DFT results

monoclinic LaO4V / r²SCAN / rms vibrational amplitude of O in the a direction at 298 K 0.102 Å / rms displacement of O along the b axis at 298 K 0.105 Å / r.m.s. amplitude of thermal vibration of O along the c-axis at T = 298 K 0.103 Å
SrNb2O4 (Pbcm), electrons / r²SCAN+SOC / 600 K Seebeck coefficient when doped to 1e+18 carriers per cubic centimeter -694 μV/K / 600 K Seebeck coefficient when doped to 1e+19 carriers per cubic centimeter -496 μV/K / 600 K Seebeck coefficient when doped to 1e+20 carriers per cubic centimeter -298 μV/K / 600 K Seebeck coefficient when doped to 1e+21 carriers per cubic centimeter -105 μV/K
TlPO4 (Cmcm) / r²SCAN / mean atomic volume 13.1 Å^3/atom; vs experiment: volume = 12.73 Å³/atom (diffraction)
CdHg2S2Se (#36) / r²SCAN+rVV10 / calculated direct band gap with SOC 0.23 eV
As2O3 (#4) / r²SCAN and r²SCAN+rVV10 / optical dielectric constant 3.71 / ionic dielectric constant 3.41 / optical index n 1.93 / linear birefringence 0.187 / reflectivity below the band gap 0.100 / α_el 9.03 Å³ per formula unit; vs experiment: As2O3 (Fd-3m): refractive index = 1.748 (powder, at 589 nm, grain immersion); As2O3 (claudetite, P21/c): size of the birefringence = 0.14 (greatest minus least index)
RbMn2Cl5 (Cmcm), at 300 K / r²SCAN+U+rVV10 / κ_ph ∥ a 1.0 W m-1 K-1 / κ_lat (b axis) 0.94 W m-1 K-1 / κ_lat (c axis) 1.0 W m-1 K-1
In2STe2 (#44), absolute temperature 300 K / r²SCAN+rVV10 / cutoff frequency for 50% of the phonon heat transport in 100 nm grains 37 cm^-1 / cutoff frequency for 90% of the phonon heat transport in 100 nm grains 74 cm^-1
Zn3(AsO4)2·8H2O (C2/m), electrons / HSE06+SOC / 900 K Seebeck coefficient when doped to 1e+18 carriers per cubic centimeter -531 μV/K / 900 K Seebeck coefficient when doped to 1e+19 carriers per cubic centimeter -334 μV/K / 900 K Seebeck coefficient when doped to 1e+20 carriers per cubic centimeter -153 μV/K
Mn3PtS8 (#166), absolute temperature 600 K / r²SCAN+rVV10 / lattice thermal conductivity 11 W m-1 K-1 / lattice thermal conductivity κ_pure of isotopically pure material 11 W m-1 K-1 / lattice thermal conductivity of a polycrystal with 100 nm grains 6.8 W m-1 K-1 / lattice component of thermal diffusivity 5.3 mm²/s / constant-volume volumetric heat capacity ρc_v 2.12 MJ/(m³ K) / specific-heat-weighted anharmonic phonon linewidth in percent of frequency 0.86
Ba3O26Si4Ta6 (#189) / r²SCAN / r.m.s. amplitude of thermal vibration of O along the c-axis at T = 298 K 0.085 Å / root-mean-square displacement of oxygen perpendicular to the c axis at 298 K 0.089 Å
Rb2CoCl4 (Pnma) / HSE / optical dielectric constant 2.57 / optical index n 1.60 / linear birefringence 0.023 / reflectivity below the band gap 0.054 / α_el 16.8 Å³ per formula unit
As4BeSn2Zn (#121), absolute temperature 300 K / r²SCAN / wavenumber below which vibrational modes carry 50% of the heat current 46 cm^-1 / wavenumber below which vibrational modes carry 90% of the heat current 93 cm^-1
MnTe5Zn4 (#8) / r²SCAN+rVV10 and PBEsol+U / stiffness coefficient c46 5.8 GPa
FSeY (#11) / r²SCAN / mean on-site force constant Φ_ii of Y 152 N/m / mean on-site force constant Φ_ii of Se 100 N/m / mean on-site force constant Φ_ii of F 106 N/m
Cu2CdSiSe3S (Cm) / r²SCAN / peak center of the strongest Raman line 263 cm^-1 / strongest Raman peak area as % of total spectral area 35 / Raman efficiency dS/dΩ of the most intense line 4500 ×10⁻⁹ per cm per sr / Raman efficiency (total) 13000 ×10⁻⁹ per cm per sr / average high-frequency dielectric constant ε_∞ 7.99
CuF6Sr2 (#64) / r²SCAN / maximum phonon frequency 555 cm^-1 / highest zone-center longitudinal optical phonon frequency 554 cm^-1 / mean phonon frequency 236 cm^-1 / Debye temperature from the mean phonon frequency 452 K / max. phononic bandgap width 91 cm^-1 / E_ZPE 43.8 meV/atom
Fe3Pt2 (#123) / r²SCAN / percent change in lattice parameter a per 1% change in volume 0.30 / percent c-axis strain at 1% volumetric strain 0.40
AgZnGaSe3 (Cm) / HSE06+SOC / electrical conductivity per relaxation time σ/τ of the undoped material at 900 K 0.0064 ×10¹⁸ per Ω m s
Sc3Se2Si (#15) / r²SCAN / electron–phonon coupling constant λ 0.21 / relative contribution of the three lowest phonon branches to λ 7 % / T_c 0.00 K / anisotropic superconducting transition temperature 0.00 K / γ (with electron-phonon mass enhancement) 5.5 mJ/(K² mol of formula units) / N(E_F) for both spins 0.32 per eV per atom
antiperovskite NSbSr3 (#221) / r²SCAN+SOC (remark: The undoped crystal's own electrons and holes change the coefficient by 10 μV/K or more up to 10¹⁸ per cm³ at 600 K and up to 10¹⁹ at 900 K, and the second set's often at heavier doping and lower temperature too. Those values, of which some even have their sign reversed, hang on the gap, and on giving electrons and holes the same relaxation time. r2SCAN usually makes a gap too narrow. HSE06 gives these bands a gap of 0.86 eV) / intrinsic S at 300 K -138 μV/K / intrinsic S at 600 K -108 μV/K / intrinsic S at 900 K -92 μV/K
SrMn2As2 (I4/mmm), at 600 K / r²SCAN / κ_L along a in a single 100 nm grain 1.6 W m-1 K-1 / b-axis lattice thermal conductivity of a single 100 nm grain 1.6 W m-1 K-1 / c-axis lattice thermal conductivity of a single 100 nm grain 0.70 W m-1 K-1
BaSiTe3 (P-1) / HSE / optical dielectric constant 7.28 / optical index n 2.70 / linear birefringence 0.312 / reflectivity below the band gap 0.211 / α_el 28.8 Å³ per formula unit
NdNiSn (Pnma) / r²SCAN / ρ_a(300 K) 100 micro-ohm cm / electrical resistivity along the b axis at 300 K 56 micro-ohm cm / ρ_c(300 K) 96 micro-ohm cm
IrSi3Y (#107) / r²SCAN / (1/ρ)(dρ/dT) at 300 K 0.39 % per K / ρ(77 K) 3.3 micro-ohm cm / lowest 8 nm nanowire resistivity among the three axes at 300 K 42 micro-ohm cm / electronic mean free path λ at T = 300 K weighted by contribution to the current 8.7 nm / Drude lifetime τ_D at T = 300 K 11 fs / electron thermal conductivity k_e at 300 K (WF law) 29 W m-1 K-1
GeIn2N4Zn (#121), absolute temperature 600 K / r²SCAN / cutoff frequency for 50% of the phonon heat transport in 100 nm grains 88 cm^-1 / cutoff frequency for 90% of the phonon heat transport in 100 nm grains 163 cm^-1
NaAlI4 (Pnma) / r²SCAN+rVV10 / average frequency weighted by the Na partial VDOS 108 cm^-1 / average frequency weighted by the Al partial VDOS 306 cm^-1 / average frequency weighted by the I partial VDOS 69 cm^-1
Al3Ni2Y (#191) / r²SCAN / maximum phonon frequency 393 cm^-1 / mean phonon frequency 224 cm^-1 / Debye temperature from the mean phonon frequency 429 K / max. phononic bandgap width 0 cm^-1 / E_ZPE 41.6 meV/atom / specific heat c_v at 298 K 0.468 kJ/(kg K)
GeO6SrTe (#149), absolute temperature 300 K / r²SCAN / κ-weighted median phonon group velocity for transport along the most conductive direction 2.5 km s⁻¹ / median phonon scattering time for heat-carrying modes in the direction of best heat conduction 12 ps
half-Heusler RhSbTi / r²SCAN (remark: signs depend on the cell's orientation) / optical-phonon contribution to the Pockels tensor element r41 -1.07 pm/V
F6O9Si2TiY4 (#63) / r²SCAN / mean atomic volume 12.6 Å^3/atom; vs experiment: volume = 12.71 Å³/atom (diffraction)
ordered In0.5GaAl0.5O3 (#15), absolute temperature 300 K / r²SCAN / median mean free path of heat carriers 120 nm / thermal-conductivity-weighted median phonon group velocity 3.6 km s⁻¹ / median lifetime of heat-carrying phonons 26 ps
L12 CrPt3 (Pm-3m) / r²SCAN / Raman efficiency dS/dΩ of the most intense line 0 ×10⁻⁹ per cm per sr / Raman efficiency (total) 0 ×10⁻⁹ per cm per sr